Calculated properties

r²SCAN run on rhombohedral CoLa2MnO6 finished: largest atomic spin magnetic moment = 2.753 μ_B
r²SCAN+D3(BJ) run on CS14 [R-3m] finished: CBM effective mass = 0.58 mₑ
SevenNet-0 (machine-learned potential) run on LaYCu2Si2 [P-3m1] finished: volume = 20.0 Å3/atom
r²SCAN+rVV10 run on Al2O [I41/amd] finished: electronic density of states near the Fermi level (within about 0.2 eV) = 0.043 states/eV per atom
EAM (force field) run on Ta5WCo4 [P4/mmm] finished: bulk modulus = 173 GPa
r²SCAN+D3(BJ) run on niobium disulphide [R-3m], uniaxial ε_[11-20] = -3%, ε⊥ = 0 finished: electronic density of states near the Fermi level (within about 0.2 eV) = 0.549 states/eV per atom, average Fermi velocity = 4.749 10⁵ m/s, strain energy Es = 8.932 meV/atom, uniaxial stress σ (positive in tension) = -5.133 GPa
rVV10 run on C5H4Br2OS2 [C2/c], at 2 GPa (remark: without LO-TO splitting) finished: maximum zone-center phonon frequency (no LO-TO splitting) = 3129 cm^-1
GGA-PBEsol run on Cs3RbIr2Cl2Br10 [Pmm2], at 8 GPa finished: calculated energy band gap = 0.00 eV
LDA run on CoIr2In3 [P-3m1] finished: electronic density of states near the Fermi level (within about 0.2 eV) = 0.542 states/eV per atom, spin polarization near the Fermi level = 33.28 %, largest atomic spin magnetic moment = 0.568 μ_B
SevenNet-0 (machine-learned potential) run on InYSe2 [Cmme] finished: bulk modulus = 30 GPa
PET-OMat-S+D3(BJ) (machine-learned potential) run on C22H12N2O2S [P-1], pressure: 3 GPa finished: wavenumber of the lowest-lying optical phonon at the Brillouin zone centre (negative if imaginary) = 48.79 cm^-1
HSE03 run on MnRh5Ga6 [Immm] finished: calculated energy band gap = 0.00 eV
HSE run on magnesium orthosilicate [P-3m1], biaxially strained by -2.4% in the (0001) plane finished: calculated energy band gap = 6.90 eV [observed: unstrained Mg2SiO4 (forsterite, Pnma): optical gap 7.5 eV (single crystal, onset of absorption, possibly excitonic, band gap may be higher, optical transmission)]
GGA-PBEsol run on Nb4O5 [P42/nmc], -2.4% biaxial strain in the (110) plane finished: volume = 11.3 Å3/atom [observed: unstrained Nb4O5 (P42/nmc): volume 11.83 Å³/atom (diffraction)]
r²SCAN run on Cs2MgCdAg2S4 [C222] finished: photon energy at which the absorption coefficient reaches 10 μm⁻¹ = 3.580 eV, optical reflectivity at a wavelength of 589 nm = 15.58 %, refractive index n (λ = 589 nm) = 2.304, k (589 nm) = 0.000, refractive index n (λ = 193 nm) = 1.829, k (193 nm) = 1.487
mTASK run on K4Na2AsBi [P-6m2] finished: harmonic average of the effective mass of holes over crystal directions = 0.939 mₑ